First-principles data

Ag3BiSe4 (space group I-42m), Mg substituting for Ag (site 1 of 2), 1 in 12 by DFT-r2SCAN → energy of substitution -2.59 eV
rhombohedral MgAg3Ga3 (space group R-3m) by DFT-PBEsol → atomic volume 18.4 Å^3/atom
triclinic In6GaNAs6 (space group P1), neutral As vacancy (site 5 of 6), 42 atoms/cell by DFT-PBEsol → theoretical electronic gap between occupied and empty levels 0.000 eV
cubic Zn7Al (space group Fm-3m), neutral Al-on-Zn antisite (next to 2 Al and 10 Zn), 32 atoms/cell by DFT (LDA) → electronic density of states near the Fermi level (within about 0.4 eV) 0.312 states/eV per atom
rhombohedral InCoF6 (space group R-3) by r²SCAN+rVV10 → maximum local spin moment 3.211 μB
(100)-oriented tetragonal RuIn3 surface (space group P42/mnm), 7.0 Å thick by r²SCAN+D3(BJ)+SOC (remark: doubtful: it includes the strain energy of another functional's geometry) → surface energy γ 1.67 J/m2
tetragonal MgPd2Ag (space group P4/mmm), neutral Mg vacancy, 32 atoms/cell by r²SCAN+rVV10+SOC → electronic density of states near the Fermi level (within about 0.4 eV) 0.359 states/eV per atom
monoclinic NbCrB8 (space group C2/m) by AM05 → atomic volume 8.1 Å^3/atom
(100)-oriented monoclinic Pt7Sn3 surface (space group C2/m), 22.8 Å thick by N12 (remark: doubtful: it includes the strain energy of another functional's geometry) → surface energy γ 1.06 J/m2
(11-20)-oriented rhombohedral ZnO surface (space group R3m), 6.4 Å thick by HISS → theoretical minimum direct energy gap 3.855 eV; vs measured: bulk ZnO (P63mc): band gap = 3.16 eV (powder, diffuse reflectance)
HfZr7N8O4 (space group Imm2) by MS-B86bl (remark: doubtful) → hole conductivity effective mass (directional harmonic mean) 0.757 m_e
monoclinic La6CuSe5 (space group C2/m) by DFT-PBEsol → lowest optical phonon frequency at Γ (imaginary shown as negative) 73.06 cm^-1
LiLuNiGe (space group F-43m), neutral Li vacancy, 32-atom cell by DFT-r2SCAN → mean outward NN displacement Δr around the defect -0.081 Å, maximum change in position of a host atom 0.205 Å
(0001)-oriented hexagonal Sr3IrN3 surface (space group P63/m), 10.5 Å thick by DFT-r2SCAN → work function Φ 2.83 eV
(110)-oriented cubic RbKMnF6 surface (space group F-43m), 8.8 Å thick by DFT-PBEsol → CBM depth below vacuum 4.83 eV
orthorhombic YWN3 (space group Ama2) by DFT-HSE06 → ΔEf -1.03 eV per atom
tetragonal TaPd6Al (space group P4/mmm), Ag at the Pd position (next to 4 Al and 8 Pd), on 1 of 24 sublattice sites by DFT-PBEsol → electronic density of states near the Fermi level (within about 0.4 eV) 0.350 states/eV per atom
HfCrSi (space group Pnma), (010) surface, 6.8 Å film by optB86b-vdW → electronic density of states near the Fermi level (within about 0.2 eV) 0.709 states/eV per atom
rhombohedral Mn5Al8, Ir at the Al position (next to 9 Al and 3 Mn), on 1 of 16 sublattice sites by DFT-r2SCAN (remark: doubtful: the cells may be in different spin or electronic states, so their differences needn't come from the stated change) → electronic density of states near the Fermi level (within about 0.4 eV) 0.421 states/eV per atom, degree of spin polarisation around EF -11.17 %, net spin magnetization integrated over the cell 14 μB, maximum local spin moment 3.531 μB
tetragonal RuIn2 (space group P4/mmm), neutral interstitial In, 24 atoms/cell by TPSS → electronic density of states near the Fermi level (within about 0.4 eV) 0.548 states/eV per atom
orthorhombic Sc4Pt3Sn (space group Pmm2) by TM → theoretical band gap 0.00 eV
(001)-oriented monoclinic CsAlSe2 surface (space group C2/c), 22.2 Å thick by WC (remark: doubtful: it includes the strain energy of another functional's geometry) → surface energy γ 0.44 J/m2
rhombohedral Hf2GaC (space group R3m), neutral Hf vacancy (site 2 of 2), 28 atoms/cell by DFT-HSE06 → electronic density of states near the Fermi level (within about 0.4 eV) 0.336 states/eV per atom
rhombohedral BaCo2P2O8 (space group R-3), neutral P-on-Co antisite, 52-atom cell, chemical potentials of the pure elements by DFT-r2SCAN → ΔEf 1.60 eV
(001)-oriented B1 SrS surface, 9.0 Å thick by AM05 → CBM depth below vacuum 1.53 eV
(010)-oriented monoclinic Sr2Pt2InSn3 surface (space group Cm), 6.6 Å thick by DFT-PBEsol → work function Φ 3.71 eV
cubic LiMoOsAl (space group F-43m) by MS-PBEl (remark: doubtful: it includes the strain energy of another functional's geometry) → ΔEf -0.28 eV per atom
orthorhombic CuMo7N8 (space group Aem2), middle dopant–dopant configuration by DFT-PBEsol (remark: doubtful: the cells may differ in a second way, such as a distortion that only some of them made, so their differences needn't come from the stated change) → electronic density of states near the Fermi level (within about 0.4 eV) 0.427 states/eV per atom
Fe7Co2 (space group P-3m1), (0001) surface, 7.3 Å film by PBEsol+DMFT → largest lasting magnetic moment of any d shell in the paramagnetic regime 2.677 μB, largest instantaneous d-shell magnetic moment 2.842 μB
tetragonal ScVPd14 (space group P4/mmm), neutral Pd vacancy (site 3 of 5), 32-atom cell, chemical potentials of the pure elements by DFT-PBEsol → ΔEf 1.87 eV
monoclinic ordered Hf0.6Ti0.4Se1.6Te0.4 (space group Cm), 2D form, 2-layer stack by rev-vdW-DF2 (remark: doubtful) → work function Φ 5.29 eV
tetragonal Nb8Ru (space group I4/mmm) by DFT-PBEsol (remark: without LO-TO splitting) → highest Γ-point phonon frequency 228 cm^-1